Relaxed structures from a DFT study of Pd on Ga's site in GaP (F-43m)

They can include metastable forms and reference structures, such as a clean host or a free molecule. Learned potentials proposed many of the starting structures, and made any amorphous part.

A periodic cell (Ga26P27Pd, charge -2, atomic moments summing to 0.7 μB), relaxed in r2SCAN:
54
Lattice="-8.178 0 8.178 0 8.178 8.178 -8.178 8.178 0" pbc="T T T"
P -4.08 4.073 4.084
P -6.81 6.807 4.07
P -9.531 9.538 4.068
Ga -8.175 8.172 5.433
Ga -5.45 5.453 5.45
Ga -10.9 10.884 5.453
P -6.81 4.073 6.814
P -9.538 6.808 6.812
P -4.063 6.804 6.81
P -12.286 9.537 6.822
P -6.801 9.527 6.806
P -9.54 12.256 6.811
Pd -8.188 0.035 8.187
Ga -8.174 5.438 8.177
Ga -10.916 8.172 8.175
Ga -5.428 8.169 8.173
Ga -13.654 10.888 8.236
Ga -8.176 10.895 8.173
Ga -10.876 13.634 8.211
P -9.538 4.071 9.54
P -12.285 6.812 9.538
P -6.808 6.811 9.54
P -14.996 9.526 9.538
P -9.546 9.531 9.548
P -4.061 9.532 9.534
P -12.268 12.271 9.541
P -6.811 12.255 9.54
P -9.479 14.968 9.488
Ga -10.9 5.458 10.892
Ga -13.655 8.234 10.878
Ga -8.176 8.171 10.915
Ga -16.295 10.889 10.879
Ga -10.918 10.908 10.919
Ga -5.447 10.885 10.896
Ga -13.62 13.626 10.912
Ga -8.209 13.633 10.881
Ga -10.848 16.316 10.856
P -9.54 6.808 12.279
P -12.264 9.523 12.268
P -6.818 9.538 12.28
P -14.99 12.272 12.266
P -9.537 12.267 12.271
P -12.267 15.009 12.268
Ga -10.873 8.232 13.65
Ga -13.611 10.909 13.614
Ga -10.913 13.623 13.62
Ga -8.232 10.887 13.652
Ga -16.324 13.639 13.65
Ga -13.681 16.326 13.678
P -9.527 9.522 14.99
P -12.265 12.271 14.997
P -15.059 14.987 15.045
Ga -10.872 10.884 16.294
Ga -13.662 13.645 16.318
